{"formula": "InRh2Y2", "sg": "P4/mbm, tetragonal", "xc": "r²SCAN", "energy of formation [eV per atom]": -0.81}
{"formula": "nickel(II) titanate", "sg": "P1, triclinic", "xc": "r2SCAN+U", "volume [Å³ per atom]": 10.4, "measured": "NiTiO3 (R-3): volume = 10.08 Å³/atom (diffraction)"}
{"formula": "PdMnCl6", "sg": "R-3, rhombohedral", "xc": "r2SCAN+U+rVV10", "net moment [μB per atom]": 0.00}
{"formula": "Na4SrP2", "sg": "R-3m", "xc": "LAK", "volume [Å³ per atom]": 23.5}
{"formula": "UNi3O6", "sg": "Cmc21, orthorhombic", "xc": "r2SCAN+rVV10", "largest atomic moment [μB]": 1.59, "magnetisation [T]": 0.00, "lead of parallel spins over the best other order [meV per magnetic atom]": -2.5}
{"formula": "Pt2Ba2Ge", "sg": "C2/c, monoclinic", "case": "spin-unpolarized", "xc": "PBE", "energy of formation [eV per atom]": -0.75}
{"formula": "Pb2Rh3Rb", "sg": "P6/mmm, hexagonal", "xc": "r²SCAN", "volume [Å³ per atom]": 22.2}
{"formula": "V5Al3Co2O20", "sg": "Cmcm, orthorhombic", "case": "element: Li", "xc": "r²SCAN", "mean binding energy of Li in the voids [eV per atom]": 3.04, "mean voltage on filling with Li [V]": 3.04, "swelling on filling with Li [%]": 4.3, "Li atoms taken up per formula unit": 1, "energy above rivals once filled with Li [meV per atom]": 37}
{"formula": "Li3Ir", "sg": "Fm-3m", "xc": "r²SCAN", "density [g/cm³]": 6.80, "cohesive energy [eV/atom]": 2.89, "states at Fermi level [per eV per atom]": 0.162}
{"formula": "Li2Ag4S3", "sg": "I-42m", "xc": "r²SCAN", "energy of formation [eV per atom]": -0.58}
{"formula": "bromellite (beryllia)", "xc": "PBE", "net moment [μB per atom]": 0.00}
{"formula": "Eu2O2Br", "sg": "I4/mmm, tetragonal", "xc": "PBE", "density [g/cm³]": 6.33, "energy above competing phases [meV/atom]": 20, "cohesive energy [eV/atom]": 5.04, "states at Fermi level [per eV per atom]": 2.03}
{"formula": "GaZnBa", "sg": "P63/mmc, hexagonal", "case": "spin-unpolarized", "xc": "r²SCAN", "density [g/cm³]": 5.26, "cohesive energy [eV/atom]": 2.49, "states at Fermi level [per eV per atom]": 0.813}
{"formula": "Bi3O4Br", "sg": "P4/mmm, tetragonal", "xc": "r2SCAN+rVV10", "energy of formation [eV per atom]": -1.35}
{"formula": "Al2BaSb2O7", "sg": "R32, rhombohedral", "xc": "r2SCANh", "calculated band gap [eV]": 4.43}
{"formula": "Hf2CdSrO6", "sg": "R3, rhombohedral", "case": "gap: HSE06", "xc": "the Bethe-Salpeter equation (on r2SCAN's bands)", "binding energy of the lowest singlet exciton by the Bethe-Salpeter equation [eV]": 0.346, "separation of the lowest singlet from the first that isn't dark [meV]": 0.000}
{"formula": "magnesium orthosilicate", "sg": "Fddd, orthorhombic", "xc": "r²SCAN", "density [g/cm³]": 3.21, "energy above competing phases [meV/atom]": 96, "cohesive energy [eV/atom]": 5.76, "measured": "Mg2SiO4 (olivine, Pnma): density = 3.21 g/cm³"}
{"formula": "TiNaCl3", "sg": "Fddd, orthorhombic", "xc": "r2SCAN+U+rVV10", "energy of formation [eV per atom]": -1.95}
{"formula": "ScCoCuAl", "sg": "F-43m", "xc": "r²SCAN", "net moment [μB per atom]": 0.00}
{"formula": "NiK2As2", "sg": "Cmcm, orthorhombic", "xc": "r²SCAN", "largest atomic moment [μB]": 0.48, "magnetisation [T]": 0.00, "size of the spin polarisation at Fermi level [%]": 0.0, "lead of parallel spins over the best other order [meV per magnetic atom]": -17}
{"formula": "B3O4F", "sg": "Cmc21", "xc": "diffusion Monte Carlo on cohesion (with LDA's fixed nodes)", "cohesive energy by diffusion Monte Carlo [eV per atom]": 6.42}
{"formula": "Cs3Sr2Br2Cl5", "sg": "I4/mmm", "xc": "r2SCAN0", "calculated band gap [eV]": 6.84}
{"formula": "ReLi2O3", "sg": "P4/mmm, tetragonal", "xc": "r²SCAN", "density [g/cm³]": 6.38, "energy above competing phases [meV/atom]": 264, "cohesive energy [eV/atom]": 4.90}
{"formula": "WLiBr5", "sg": "C2/m, monoclinic", "xc": "HSE06", "calculated least direct gap [eV]": 0.78}
{"formula": "beta-GaCo", "xc": "r2SCAN+rVV10", "largest atomic moment [μB]": 0.70, "magnetisation [T]": 0.00, "size of the spin polarisation at Fermi level [%]": 0.0, "lead of parallel spins over the best other order [meV per magnetic atom]": -37}
{"formula": "VCdBr6", "sg": "C2, monoclinic", "xc": "r2SCAN+rVV10", "density [g/cm³]": 4.60, "energy above competing phases [meV/atom]": 34, "cohesive energy [eV/atom]": 2.83}
{"formula": "Ni5Sr", "sg": "Cmcm, orthorhombic", "xc": "r²SCAN", "volume [Å³ per atom]": 15.1}
{"formula": "LiCaCrN3", "sg": "Cc", "xc": "a learned potential, on a structure that the potential relaxed and DFT didn't", "volume by a learned potential, on a structure that it relaxed and DFT didn't [Å³ per atom]": 12.69, "formation energy by a learned potential, on a structure that it relaxed and DFT didn't [eV per atom]": -0.622, "energy above rivals by a learned potential, on a structure that it relaxed and DFT didn't [meV per atom]": 139}
{"formula": "LaCoSi", "sg": "P4/nmm", "xc": "r²SCAN", "largest atomic moment [μB]": 0.84, "magnetisation [T]": 0.00, "size of the spin polarisation at Fermi level [%]": 0.0, "lead of parallel spins over the best other order [meV per magnetic atom]": -4}
{"formula": "CdNa2O2", "sg": "P21/c, monoclinic", "xc": "HSE06", "net moment [μB per atom]": 0.00}
{"formula": "Mn5Ni4F18", "sg": "P321, trigonal", "case": "transition: Curie", "xc": "r2SCAN+U fit to orders, Monte Carlo", "Curie temperature by the fit to orders [K]": 87}
{"formula": "TiRbPS5", "sg": "C2/m, monoclinic", "xc": "r2SCAN+rVV10", "net moment [μB per atom]": 0.00}